Calculated properties

CuPt-ordered Ga2AsSb (space group R3m), neutral As-on-Sb antisite, 28-atom cell, from the pure elements
functional: SevenNet-0 (machine-learned potential)
ΔEf: -0.45 eV

Mo4Se3Te5 (space group Pm)
functional: GGA-PBE
average DOS within approximately ±0.4 eV of the Fermi level: 0.361 states/eV per atom

In5GaSe6, 2D form
functional: GGA-PBE
remark: doubtful
ionization potential: 5.87 eV

InGaAlP3 (space group P3m1)
functional: HSE06@PBE
calculated band gap: 1.95 eV

Pb4SSeTe2 (space group P-1), neutral S-on-Se antisite, 32-atom cell
functional: HSE06 hybrid DFT
calculated largest gap near EF: 1.212 eV
calculated energy separation between the highest filled and lowest empty states: 1.212 eV

NaAgCl2 (space group P4/mmm), (110)-oriented surface, 11.0 Å film
functional: GGA-PBE
electron affinity (EA): 3.54 eV

Ta3NbC2S4, sheet
functional: rev-vdW-DF2
remark: doubtful: it includes the strain energy of another functional's geometry
ΔE_mix vs. isostructural 2D Nb2CS2 and 2D Ta2CS2: -2.102 meV per atom

W3MoS7Te (space group Cm), 2D form, 2 layers
functional: WC
remark: doubtful
ionization potential: 4.72 eV

TaW2CN2 (space group Cm), substitutional P on the N site (next to 3 Ta and 3 W), 8.33% P
functional: GGA-PBEsol
average DOS within approximately ±0.4 eV of the Fermi level: 0.279 states/eV per atom

RuNiGe2 (space group P21), (100) surface, 9.5 Å film
functional: r²SCAN+rVV10
surface energy: 1.84 J/m^2

Pd4Al3Ge (space group R3)
functional: PW91
remark: doubtful: it includes the strain energy of another functional's geometry
formation enthalpy: -0.76 eV atom⁻¹

SrCd2Sb2 (space group P-3m1), (11-20)-oriented surface, 9.6 Å film
functional: GGA-PBEsol
remark: doubtful: it includes the strain energy of another functional's geometry
surface energy: 0.58 J/m^2

CuAl4 (space group Immm), (001)-oriented surface, 14.0 Å film
functional: revPBE
average DOS within approximately ±0.2 eV of the Fermi level: 0.424 states/eV per atom

Pb2ZrTiO6 (space group Pmm2), substitutional N on the O site (next to 2 Zr), 8.33% N
functional: r2SCAN meta-GGA
M_tot per cell: 1 μ_B
max. atomic spin moment ms: 0.506 μ_B

In4AlGaAs6 (space group Cm), (010)-oriented surface, 6.3 Å film
functional: GGA-PBEsol
surface energy: 0.63 J/m^2

K2PtCl6-type Rb2WCl6, (111)-oriented surface, 17.0 Å film
functional: r²SCAN+rVV10
remark: doubtful: it includes the strain energy of another functional's geometry
surface energy: 0.19 J/m^2

CrAs (space group Pnma), (010)-oriented surface, 3.6 Å film
functional: r2SCAN meta-GGA
calculated band gap: 0.00 eV
lab value: bulk CrAs (Pnma): band gap = 0 eV (a metal, no gap)

LiSbSe2, substitutional Cl on the Se site (6-fold site) in a sheet, 1 in 16
functional: PET-MAD-S 1.6 (machine-learned potential)
energy of substitution: -0.80 eV

argutite (GeO2), (100)-oriented surface, 4.4 Å film
functional: PBE+D3(BJ)
electron affinity (EA): 5.87 eV

YInSc2N4 (space group Pmm2)
functional: r2SCAN meta-GGA
remark: doubtful: it includes the strain energy of another functional's geometry
formation energy referenced to the Pmmn phases of YScN2 and InScN2: 7.835 meV per atom

W2TiVO8 (space group Cmmm)
functional: GGA-PBE
remark: doubtful
Debye temperature derived from elastic moduli: 591.1 K

ScInGa2Al4O12 (space group P1)
functional: GGA-PBEsol
V/N: 10.7 Å³/atom

Sn4S4TeSe3, 2D form
functional: DFT-LDA
remark: doubtful: it includes the strain energy of another functional's geometry
ΔE_mix vs. isostructural 2D SnSSe and 2D SnSTe: 2.679 meV per atom

θ-Al2O3, (100)-oriented surface, 5.7 Å film
functional: HSE06@PBE
calculated minimum direct band gap: 6.077 eV
lab value: bulk Al2O3 (α, R-3c): band gap = 8.7 eV (single crystal)